Within HSE06, intermetallic LaCoNiGa$_5$ in C2/c, No. 15 (remark: doubtful: it includes the strain energy of another functional's geometry) is found to have a formation energy of -0.48 eV/atom.
Within r2SCAN-L, AlIrNiGa in F-43m is found to have a formation energy of -0.56 eV/atom.
Within PBEsol, intermetallic TiAu$_4$ in Pnma, No. 62 (ε$_{biax}$ = +1.5% in the (001) plane) is found to have a volume of 16.8 Å³/atom.
Within WC, intermetallic Ba$_3$Sc$_2$Bi$_4$ in C2/m, No. 12 (ε$_{biax}$ = -1.5% in the (100) plane) (remark: doubtful) is found to have a hole mass (harmonic mean over directions) of 0.686 m_e.
Within HSE06+D3(BJ), Re$_2$Mo$_2$S$_7$Se in P3m1, No. 156 (1 GPa) is found to have a density of states within about 0.4 eV of the Fermi level of 0.370 states/eV per atom.
Within PBEsol, Zn$_2$HgMgTeSe$_3$ in Cm, No. 8 (ε$_{biax}$ = +3% in the (001) plane) is found to have a computed smallest direct gap of 0.775 eV.
Within HSE06, vanadium tin oxide (V$_2$SnO$_6$) in C2/c, No. 15 is found to have a computed smallest direct gap of 0.873 eV.
Within PET-MAD-S 1.6 (machine-learned potential), D022 Pd$_3$Nb in I4/mmm, No. 139 (8 GPa) is found to have a volume of 14.7 Å³/atom. Measurements on Pd3Nb (I4/mmm) at ambient pressure find a volume of 14.90 Å³/atom (diffraction).
intermetallic Ca$_2$LiGa$_3$Al$_4$ in P-4m2, No. 115 was studied in r2SCAN+rVV10, where its density of states within about 0.2 eV of the Fermi level equals 0.208 states/eV per atom.
intermetallic FeRh$_2$Zn in P4/mmm, No. 123 was studied in SCAN+rVV10 (remark: doubtful: it includes the strain energy of another functional's geometry), where its formation energy equals -0.40 eV/atom.
Within PBEsol, intermetallic Pt$_2$Pd$_3$Cu in P4/mmm, No. 123 is found to have a volume of 14.2 Å³/atom.
HfPt2S2Se4 in Cm was studied in HSE06+D3, where its volume equals 22.0 Å³/atom.